Computed values

Task: estimate the r2SCAN+D3(BJ) result for C3H20N4Te10 [Fmm2] (remark: doubtful).
Answer: hole mass (harmonic mean over directions) 2.120 m_e

Q: What does optPBE-vdW give for an ultrathin sheet of ordered Hf0.8Zr0.2Se2 (isotropic in-plane strain of +1.5%)?
A: The hole mass (harmonic mean over directions) is 0.192 m_e.

Task: estimate the rVV10 result for C6HBr2N3O6 [C2] (under 4.5 GPa).
Answer: volume 11.7 Å³ per atom
Experimentally, C6HBr2N3O6 (C2) at ambient pressure has a volume of 14.61 Å³/atom (296 K, diffraction).

Q: What does r2SCAN+D3(BJ) give for ZrSSe [Cm]?
A: The mean distance from the Zr site to its 6 nearest neighbours is 2.647 Å.

Task: estimate the SCAN+rVV10 result for Pd2Pt2Al [I4/mmm].
Answer: energy of formation -0.51 eV per atom

Task: estimate the PBEsol result for In5NSb4 [Cmmm].
Answer: energy of formation 0.22 eV per atom

Q: What does r2SCAN0 give for Cu2GeSSe2 [Cmc2_1] (+3.38% shear, axes [100] and [010])?
A: The computed band gap is 1.96 eV.

Task: estimate the r2SCAN result for Sc4BiS3 [Pmmm].
Answer: energy of formation -1.68 eV per atom

Task: estimate the r2SCAN+D3(BJ) result for Al4Se4BrClI2 [P1].
Answer: energy of formation -1.14 eV per atom

Task: estimate the r2SCAN result for Na5InF8 [C2/m].
Answer: computed smallest direct gap 5.310 eV

Q: What does HSE06 give for Ba3Ag2Bi4 [C2/m]?
A: The energy of formation is -0.71 eV per atom.

Task: estimate the r2SCANh result for CdGeI4 [C2/m] (under 4 GPa).
Answer: computed band gap 2.43 eV

Q: What does PBEsol give for Ti4CoZn3 [P4/mmm]?
A: The energy of formation is -0.25 eV per atom.

Task: estimate the r2SCAN result for Nb2AuAl [I4/mmm].
Answer: elastic constant C13 128.7 GPa, elastic constant C33 275.8 GPa, elastic constant C44 112.6 GPa and Poisson's ratio (Hill average) 0.382

Task: estimate the r2SCAN+rVV10 result for perovskite YCrO3 (+1.6% [100] uniaxial strain, lateral dimensions fixed) (remark: not the ground state; doubtful: the result may have an error that comes from the set-up or the analysis).
Answer: mean electron mass 1.59 electron masses

Q: What does r2SCAN give for TaTiPtAl3 [P-6m2]?
A: The density of states within about 0.4 eV of the Fermi level is 0.674 states/eV per atom and the energy relative to the P63mc order is -3.764 meV/atom.

Q: What does r2SCAN give for TiMo5 [P-3m1]?
A: The volume is 15.6 Å³ per atom.

Q: What does PBEsol give for Cs3SbO4 [Imm2] (remark: doubtful)?
A: The hole mass (harmonic mean over directions) is 3.554 m_e.

Task: estimate the PBEsol+DMFT result for K2NbBr4I2 [I4/mmm].
Answer: largest lasting moment of a d shell in the paramagnet 0.948 μB and largest instantaneous moment of a d shell 1.707 μB

Task: estimate the PBEsol result for Co3Al2B2 [Cmmm] (remark: without LO-TO splitting).
Answer: top optical phonon 878 cm⁻¹

Task: estimate the r2SCAN result for tetragonal zircon BiVO4 [I41/amd] (+2.25% uniaxial strain along [001]).
Answer: energy relative to the unstrained cell 4.520 meV/atom and uniaxial stress, positive in tension 4.499 GPa

Task: estimate the MACE-MPA-0 (machine-learned potential) result for Ni5Al4Ge [P4/mmm].
Answer: lowest optical phonon at the zone centre (negative if imaginary) 72.75 cm⁻¹

Task: estimate the r2SCAN result for Pt7Ge [Fm-3m] (under uniaxial strain of -1% in the [110] direction).
Answer: density of states within about 0.2 eV of the Fermi level 1.044 states/eV per atom, energy relative to the unstrained cell 0.646 meV/atom and uniaxial stress, positive in tension -1.590 GPa

Task: estimate the PBEsol result for UCo2Ge2 [I4/mmm] (+1.6% biaxial strain in the (001) plane).
Answer: lowest optical phonon at the zone centre (negative if imaginary) 95.78 cm⁻¹

Task: estimate the MEAM (force field) result for CoPd [R-3m] (under 9 GPa).
Answer: volume 12.8 Å³ per atom

Task: estimate the PBEsol result for Ta5Ni [P4/mmm].
Answer: lowest optical phonon at the zone centre (negative if imaginary) 62.12 cm⁻¹

Q: What does SevenNet-l3i5 (machine-learned potential) give for InN [P-6m2]?
A: The volume is 13.7 Å³ per atom.
As measured, InN (P63mc) has a volume of 15.39 Å³/atom (diffraction).

Q: What does WC+SOC give for K2MoF6 [P-3m1]?
A: The net moment is 0.22 μB per atom.

Task: estimate the optB88-vdW result for InSeBr [P3m1].
Answer: mean electron mass 0.18 electron masses

Task: estimate the optPBE-vdW result for Ga2AsBi [I-42d].
Answer: volume 28.6 Å³ per atom

Task: estimate the PBEsol+U result for infinite-layer LaNiO2 (under 15 GPa).
Answer: net moment 0.23 μB per atom

Task: estimate the PBEsol result for Ti3Sb4 [I4/mmm].
Answer: volume 20.1 Å³ per atom